o-hafnium oxide [Pca2_1], +2% uniaxial strain along [100] / DFT-PBEsol / average volume per atom: 11.0 Å3/atom; vs experiment: unstrained HfO2 (P21/c): volume 11.53 Å³/atom (diffraction)
LaYO3 [P3m1] / WC / average volume per atom: 14.7 Å3/atom
tetragonal CoSi2 (cobalt disilicide) [I4/mmm] / DFT-PBEsol / average volume per atom: 11.7 Å3/atom; vs experiment: CoSi2 (Fm-3m): volume 12.87 Å³/atom (diffraction)
trigonal Te [P3121] / DFT (LDA) / average volume per atom: 31.0 Å3/atom; vs experiment: volume 33.77 Å³/atom (diffraction)
wurtzite aluminum nitride [P6_3mc], at 5 GPa / DFT-PBE / average volume per atom: 10.4 Å3/atom; vs experiment: AlN (P63mc) at ambient pressure: volume 10.43 Å³/atom (diffraction)
tetragonal CaGeSn2O6 [P4/mmm] / DFT-r2SCAN / average volume per atom: 13.0 Å3/atom
cubic GdEuB12 [Fm-3m] / PBE+U / average volume per atom: 10.1 Å3/atom
monoclinic In5Ga3P3Sb5 [Pm], +1.2% biaxial strain in the (100) plane / DFT-r2SCAN / average volume per atom: 29.5 Å3/atom
orthorhombic ScNiB4 [Pbam] / DFT-PBE / average volume per atom: 8.8 Å3/atom; vs experiment: volume 8.84 Å³/atom (diffraction)
monoclinic AlTaO4 (aluminum tantalate) [C2/m], -1.5% uniaxial strain along [010] / DFT-PBEsol / average volume per atom: 11.7 Å3/atom; vs experiment: unstrained AlTaO4 (C2/m): volume 11.73 Å³/atom (diffraction)
H4CoO2BrCl [Cm], spins alternating (001) planes / DFT-PBE / average volume per atom: 14.4 Å3/atom
orthorhombic BaMnPbAs [Imm2] / DFT-PBE / average volume per atom: 28.7 Å3/atom
orthorhombic WNbGe2Si2 [Amm2] / DFT (LDA) / average volume per atom: 14.5 Å3/atom
hexagonal GeTe (germanium telluride) [P6_3mc] / CHGNet 0.3.0 (machine-learned potential) / average volume per atom: 33.5 Å3/atom; vs experiment: GeTe (Fm-3m): volume 27.16 Å³/atom (diffraction)
rock-salt scandium nitride [Fm-3m] / DFT (LDA) / average volume per atom: 10.9 Å3/atom; vs experiment: volume 11.39 Å³/atom (diffraction)
orthorhombic TlNiHfF7 [Cmcm] / PBE+U / average volume per atom: 14.9 Å3/atom
NiAs-type nickel(II) telluride / DFT-r2SCAN / average volume per atom: 18.3 Å3/atom; vs experiment: volume 18.15 Å³/atom (diffraction)
2H-niobium disulfide, at 2 GPa / GFN1-xTB (tight binding) / average volume per atom: 15.8 Å3/atom
alpha-cadmium sulfate / DFT-PBE / average volume per atom: 13.0 Å3/atom; vs experiment: volume 12.12 Å³/atom (diffraction)
orthorhombic tridymite (silica) [C222_1], +1.5% uniaxial strain along [100] / Tersoff (force field) / average volume per atom: 15.9 Å3/atom; vs experiment: unstrained SiO2 (C2221): volume 15.08 Å³/atom (diffraction)
trigonal NaAgCl2 [P3m1] / DFT (LDA) / average volume per atom: 20.2 Å3/atom
In2Ga3P4As [Imm2] / PET-OMat-S+D3(BJ) (machine-learned potential) / average volume per atom: 22.8 Å3/atom
cubic VZn3 [Pm-3m] / rSCAN / average volume per atom: 13.5 Å3/atom; vs experiment: volume 14.24 Å³/atom (diffraction)
rhombohedral Ga2AsSb [R3m], +4.5% uniaxial strain along [0001] / DFT-PBEsol / average volume per atom: 26.3 Å3/atom
monoclinic Ta5NbC3 [Cm], -2% biaxial strain in the (100) plane / PET-MAD-S 1.6 (machine-learned potential) / average volume per atom: 13.5 Å3/atom
tetragonal TaW [I4_1/amd] / EAM (force field) / average volume per atom: 16.8 Å3/atom
trigonal Ge2Sn9C [P3m1] / GFN1-xTB (tight binding) / average volume per atom: 29.3 Å3/atom
epsilon-tantalum nitride [P-62m], +1.5% biaxial strain in the (0001) plane / DFT-PBEsol / average volume per atom: 11.5 Å3/atom; vs experiment: unstrained TaN (P-62m): volume 11.34 Å³/atom (diffraction)
monoclinic In2Al2S5O [C2], +2% uniaxial strain along [100] / PET-OMAD-S+D3(BJ) (machine-learned potential) / average volume per atom: 17.4 Å3/atom
1T-ZrSe2 [P-3m1] / GFN1-xTB (tight binding) (remark: doubtful: it relaxed to a cell whose proportions differ from the given one's by over 8%) / average volume per atom: 24.4 Å3/atom
monoclinic Ge5SiN8 [Pm], at 5 GPa / PET-OMat-S (machine-learned potential) / average volume per atom: 12.0 Å3/atom
monoclinic Ni4Hg3Sn3 [P2/m], +1.5% biaxial strain in the (001) plane / DFT-PBE / average volume per atom: 18.7 Å3/atom